| crystal | symmetry | theory | average volume per atom [Å3/atom] | measured |
|---|---|---|---|---|
| Ti$_4$InGeC$_2$ | P$\bar{6}$m2 | r2SCAN | 14.2 | - |
| iron oxyfluoride | P4$_1$2$_1$2 | r2SCAN+U | 11.1 | - |
| ytterbium(II) bromide | Pnnm | r2SCAN+rVV10 | 31.7 | volume = 33.46 Å³/atom (diffraction) |
| La$_2$Ir$_4$GeP$_3$ | P$\bar{4}$m2 | r2SCAN | 17.3 | - |
| Ni8CuB2 | C2/m | r2SCAN | 9.8 | - |
| Hf3Co2Pd | P4/mmm | r2SCAN | 16.6 | - |
| Y-Pt-Ga compound Y$_3$Pt$_2$Ga$_9$ | Immm | r2SCAN | 18.3 | - |
| cobalt platinum iridium oxide (CoPtIrO$_6$) | P$\bar{3}$1c | r2SCAN+U | 10.9 | - |
| Mg-Ag-Ga compound MgAg$_6$Ga$_5$ | C2/m | r2SCAN | 17.1 | - |
| CuScF5 | C2/c | r2SCAN+U | 12.8 | - |
| calcium manganese zirconium oxide (Ca$_2$MnZrO$_6$) | P2$_1$/c | r2SCAN+U | 11.6 | - |
| C$_{11}$H$_{10}$Cl$_2$N$_4$OZn | Fdd2 | r2SCAN+rVV10 | 11.9 | - |